Computed values

compound & symmetry & theory & phonon-corrected volume V at 300 K from the r2SCAN meta-GGA [Å^3/atom] & experiment \\
\hline
NaErPd6O8 & Pm-3 & r2SCAN, at 300 K with vibrations & 11.98 & - \\
RbCu2Ga3O6 & R-3m, rhombohedral & r2SCAN, at 300 K with vibrations & 11.78 & - \\
Cs3VTe4 & Pnma & r2SCAN+rVV10, at 300 K with vibrations & 45.23 & - \\
MgBe2N2 & P-3m1 & r2SCAN, at 300 K with vibrations & 7.71 & volume = 7.70 Å³/atom (diffraction) \\